| compound | space group | system | method | remark | result | experiment |
|---|---|---|---|---|---|---|
| NiCuAl | P3m1 | - | EAM (force field) | doubtful: it relaxed to a cell whose proportions differ from the given one's by over 8%; without LO-TO splitting | highest zone-center phonon 250 cm⁻¹ | - |
| Ti$_2$CN | P4/mmm | - | DFT-LDA | - | volume 9.4 Å³ per atom | - |
| WMoAgAl$_5$ | P4/mmm | (100) in-plane biaxial strain of +2.4% | LAK | - | computed band gap 0.00 eV | - |
| Zn3PAs | P-6m2 | - | SevenNet-l3i5 (machine-learned potential) | - | shear modulus (Hill average) 22.12 GPa; Young's modulus (Hill average) 59.85 GPa; elastic constant C11 109.4 GPa; elastic constant C12 62.76 GPa; elastic constant C13 32.44 GPa; elastic constant C33 135.1 GPa | - |
| SnSi$_3$ | P-4m2 | - | GW (G0W0@PBE) | - | computed band gap 0.60 eV | - |
| AlTaO$_4$ (aluminum tantalate) | C2/m | -0.5% uniaxial strain parallel to [010] | GGA-PBE | - | volume 12.1 Å³ per atom | unstrained AlTaO4 (C2/m): volume = 11.73 Å³/atom (diffraction) |
| NaLaTi$_2$Se$_6$ | P4/mmm | - | GGA-PBEsol | - | density of states within about 0.2 eV of the Fermi level 0.354 states/eV per atom | - |
| Co$_3$Pt$_2$Ni$_3$ | P-4m2 | +2% biaxial strain parallel to (001), zero out-of-plane strain | CHGNet 0.3.0 (machine-learned potential) | - | energy relative to the unstrained cell 10.80 meV/atom; mean in-plane stress, positive in tension 6.982 GPa | - |
| FeCo$_2$Ni | P4/mmm | (100) in-plane biaxial strain of -0.5% | EAM (force field) | - | energy relative to the unstrained cell 0.085 meV/atom; mean in-plane stress, positive in tension -0.619 GPa | - |
| WSSe | - | sheet, +1% biaxial strain in its plane | HSE06 hybrid DFT | - | computed band gap 2.03 eV | - |
| ZrTiWC | P-6m2 | - | DFT-LDA | - | formation energy -0.25 eV per atom | - |
| Nb$_3$Fe$_8$Al | P3m1 | - | GGA-PBE | - | lattice constant a 4.779 Å; lattice constant c 7.846 Å | - |
| AuCu$_2$AsSe$_3$S | Cm | -3% uniaxial strain parallel to [001] | GGA-PBE | - | longest distance from S to its first shell of neighbours 2.440 Å; mean transverse strain 1.083 % | - |
| body-centered cubic gold | - | - | GGA-PBEsol | - | computed band gap 0.00 eV | Au (Fm-3m): band gap = 0 eV (a metal, no gap) |
| ZrTiO4 | P21 | - | DFT-LDA | - | lattice constant a 4.907 Å; lattice constant b 5.030 Å; lattice constant c 5.064 Å; density 5.465 g/cm³; mean distance to the nearest neighbour 1.977 Å; β of the conventional cell 99.12 ° | ZrTiO4 (orthorhombic, Pbcn): density = 5.15 g/cm³ (theoretical density from unit cell) |
| MgCuPCl | Pmm2 | - | r2SCAN meta-GGA | - | density of states within about 0.2 eV of the Fermi level 0.239 states/eV per atom; mean Fermi velocity 4.700 10⁵ m/s | - |
| Ga$_3$AlAs$_4$ | Cm | (010) in-plane biaxial strain of -3% | HSE06@PBE | - | computed smallest direct gap 1.231 eV | Ga0.75Al0.25As (alloy, F-43m): band gap = 1.81 eV (film, 300 K, direct, reflectivity) |
| Ni (nickel) | Im-3m | - | r2SCAN meta-GGA | - | volume 10.6 Å³ per atom | Ni (Fm-3m): volume = 10.94 Å³/atom (diffraction) |
| wurtzite boron nitride | - | -3% axial strain along [11-20] at fixed cross-section | r2SCAN meta-GGA | - | computed smallest direct gap 8.744 eV | BN (hexagonal layered, P63/mmc): smallest direct gap = 6.36 eV (film, 300 K, photocurrent excitation spectroscopy) |
| InB$_3$As$_4$ | P-43m | - | MS2 | - | volume 16.9 Å³ per atom | - |
| Ge9Si | I-4m2 | +1.5% shear strain between [100] and [001] | PET-OMAD-S (machine-learned potential) | without LO-TO splitting | highest zone-center phonon 381 cm⁻¹ | - |
| SnGeO4 | Pnc2 | - | GGA-PBE | without LO-TO splitting | highest zone-center phonon 717 cm⁻¹ | - |
| MoN (molybdenum mononitride) | P6$_3$/mmc | -3% uniaxial strain parallel to [0001] | GGA-PBE | - | density of states within about 0.2 eV of the Fermi level 0.403 states/eV per atom; uniaxial stress, positive in tension -19.97 GPa | - |
| Li$_2$EuSiO$_4$ | P3$_1$21 | - | PBE+U | - | lattice constant a 5.075 Å; lattice constant c 12.56 Å | - |